We ran TPSS on L12 TiPd3 [Pm-3m] (+2.4% biaxial strain in the (111) plane) (remark: doubtful: the average over energy may be far from the value at the Fermi level itself, and can even change the other way) and found that its density of states within about 0.2 eV of the Fermi energy is 0.624 states/eV per atom and its mean Fermi speed is 2.006 10⁵ m/s.
We ran LDA on CeAl [Cmcm, #63] and found that its density of states within about 0.2 eV of the Fermi energy is 2.288 states/eV per atom and its mean Fermi speed is 1.822 10⁵ m/s.
When La2FeGaC [P4/mmm, #123] (fixed Sc2FeGaC cell) is calculated with HSE06, the density of states within about 0.2 eV of the Fermi energy is 0.578 states/eV per atom, the spin polarization ratio near the Fermi energy is 13.52 % and the largest single-site spin moment (m_max) is 2.102 μB.
We ran AM05 on AuAg6 [R-3m] (at 10 GPa) and found that its density of states within about 0.2 eV of the Fermi energy is 0.268 states/eV per atom.
We ran r2SCAN on Si2Ge [P6_3/mmc, #194] and found that its density of states within about 0.2 eV of the Fermi energy is 0.438 states/eV per atom.
When Ti4O5 [I4/m] is calculated with PBEsol, the density of states within about 0.2 eV of the Fermi energy is 0.431 states/eV per atom.
We ran r2SCAN+rVV10 on HfNi2Ru4Zn [Amm2, #38] (under biaxial strain of -2.25% in the (001) plane) and found that its density of states within about 0.2 eV of the Fermi energy is 0.857 states/eV per atom, its total energy per atom referenced to zero strain is 14.94 meV atom⁻¹ and its mean in-plane stress σ_∥ (positive = tensile) is -8.023 GPa.
We ran r2SCAN on ditantalum silicide [I4/mcm, #140] (+2.4% axial strain in the [110] direction) and found that its density of states within about 0.2 eV of the Fermi energy is 0.493 states/eV per atom, its total energy per atom referenced to zero strain is 9.035 meV atom⁻¹ and its uniaxial stress (tension positive) is 7.494 GPa.
We ran LDA on Ru7Co [Fm-3m, #225] and found that its density of states within about 0.2 eV of the Fermi energy is 1.025 states/eV per atom.
We ran r2SCAN on Ba5Si [P4/mmm, #123] and found that its density of states within about 0.2 eV of the Fermi energy is 1.364 states/eV per atom, its shear modulus (VRH average) is 4.65 GPa, its aggregate Young's modulus Y (VRH) is 12.32 GPa, its single-crystal elastic constant C11 is 23.94 GPa, its single-crystal elastic constant C12 is 8.66 GPa and its single-crystal elastic constant C13 is 6.76 GPa.
Experimentally, Fe2O3 (R-3c) has an ordered moment of 4.6 μB (for Fe). When alpha-diiron trioxide is calculated with optB88-vdW+SOC, the density of states within about 0.2 eV of the Fermi energy is 1.338 states/eV per atom, the largest single-site spin moment (m_max) is 2.779 μB and the maximum absolute m_orb over all atomic sites is 0.086 μB.
When CoGaAl [P4_2/mmc, #131] (+2% axial strain in the [001] direction) is calculated with r2SCAN, the density of states within about 0.2 eV of the Fermi energy is 0.474 states/eV per atom, the total energy per atom referenced to zero strain is 5.208 meV atom⁻¹ and the uniaxial stress (tension positive) is 5.635 GPa.
When Co3Pt3Cu [Cm, #8] is calculated with PBEsol, the density of states within about 0.2 eV of the Fermi energy is 0.985 states/eV per atom, the spin polarization ratio near the Fermi energy is -59.90 % and the largest single-site spin moment (m_max) is 1.862 μB.
When Ag5Pt4Ni [Pmmm, #47] (fixed Co5Pt4Ni cell) is calculated with HSEsol, the density of states within about 0.2 eV of the Fermi energy is 0.368 states/eV per atom.
We ran PBEsol on Ru2Ni3Al3Si2 [Amm2] (+1% biaxial strain in the (001) plane) and found that its density of states within about 0.2 eV of the Fermi energy is 0.315 states/eV per atom, its total energy per atom referenced to zero strain is 2.850 meV atom⁻¹ and its mean in-plane stress σ_∥ (positive = tensile) is 3.783 GPa.
We ran mBEEF on TiTeSe2 [Pm, #6] (+1.2% axial strain in the [100] direction) (remark: doubtful: the average over energy may be far from the value at the Fermi level itself, and can even change the other way) and found that its density of states within about 0.2 eV of the Fermi energy is 0.158 states/eV per atom.
When La2Mn3ZnGe4 [P-4m2, #115] is calculated with WC, the density of states within about 0.2 eV of the Fermi energy is 0.632 states/eV per atom, the spin polarization ratio near the Fermi energy is -39.87 % and the largest single-site spin moment (m_max) is 3.429 μB.
When Cu5Zn4Ga [P4/mmm, #123] (fixed Cu5Zn4Sn cell) is calculated with HISS, the density of states within about 0.2 eV of the Fermi energy is 0.201 states/eV per atom.
We ran MS-B86bl on TaMoRh8 [Cmmm, #65] and found that its density of states within about 0.2 eV of the Fermi energy is 1.010 states/eV per atom.
We ran PBEsol on FeCo2Ga3 [P4/mmm] (+1% biaxial strain in the (001) plane) and found that its density of states within about 0.2 eV of the Fermi energy is 0.660 states/eV per atom, its spin polarization ratio near the Fermi energy is -24.86 %, its largest single-site spin moment (m_max) is 0.219 μB and its mean in-plane stress σ_∥ (positive = tensile) is 2.885 GPa.
When TiVSi [P4/nmm] (on the lattice of HfVSi) is calculated with LAK, the density of states within about 0.2 eV of the Fermi energy is 0.567 states/eV per atom.
We ran r2SCAN+rVV10 on ruthenium triiodide [P6_3/mcm, #193] and found that its density of states within about 0.2 eV of the Fermi energy is 0.963 states/eV per atom.
We ran r2SCAN on Ni2In-type MnNiSi (external pressure of 6 GPa) and found that its density of states within about 0.2 eV of the Fermi energy is 0.624 states/eV per atom, its spin polarization ratio near the Fermi energy is -33.49 % and its largest single-site spin moment (m_max) is 3.164 μB.
When Ti3PtSi4 [Pm, #6] (+0.75% axial strain in the [001] direction) is calculated with LDA, the density of states within about 0.2 eV of the Fermi energy is 0.624 states/eV per atom.
We ran HSE06 on YCuCoP2 [I-4m2, #119] and found that its density of states within about 0.2 eV of the Fermi energy is 0.211 states/eV per atom.
When unstrained SrRuO3 (Pnma) is measured, the ordered moment is 1.4 μB (for Ru, neutron powder diffraction). We ran r2SCAN on monostrontium ruthenate [Imma, #74] (under biaxial strain of +2% in the (010) plane) and found that its density of states within about 0.2 eV of the Fermi energy is 0.270 states/eV per atom, its spin polarization ratio near the Fermi energy is -89.82 %, its largest single-site spin moment (m_max) is 1.438 μB and its mean in-plane stress σ_∥ (positive = tensile) is 7.306 GPa.
We ran LDA on HfZrN2 [P-6m2, #187] (relaxed from P-6m2) and found that its density of states within about 0.2 eV of the Fermi energy is 0.269 states/eV per atom.
We ran HSE12s on Co8Pt [I4/mmm, #139] (remark: doubtful: it relaxed to a cell whose proportions differ from the given one's by over 8%) and found that its density of states within about 0.2 eV of the Fermi energy is 0.252 states/eV per atom, its spin polarization ratio near the Fermi energy is -19.18 % and its largest single-site spin moment (m_max) is 2.402 μB.
We ran MVS on CoNi4Ag3 [P4mm, #99] and found that its density of states within about 0.2 eV of the Fermi energy is 0.979 states/eV per atom, its spin polarization ratio near the Fermi energy is -68.02 % and its largest single-site spin moment (m_max) is 2.056 μB.
When SrMoPO2 [P4/mmm, #123] (external pressure of 8 GPa) is calculated with MS-B86bl, the density of states within about 0.2 eV of the Fermi energy is 0.299 states/eV per atom.
We ran MS-B86bl on MgRu2CoC [P4/mmm, #123] and found that its density of states within about 0.2 eV of the Fermi energy is 0.756 states/eV per atom.
We ran PBEsol on Fe2NiZnC [P4/mmm, #123] (fixed Fe2NiZnN cell) and found that its density of states within about 0.2 eV of the Fermi energy is 0.811 states/eV per atom, its spin polarization ratio near the Fermi energy is -31.48 %, its shear modulus (VRH average) is 95.10 GPa, its aggregate Young's modulus Y (VRH) is 248.5 GPa, its single-crystal elastic constant C11 is 433.5 GPa and its single-crystal elastic constant C12 is 147.2 GPa.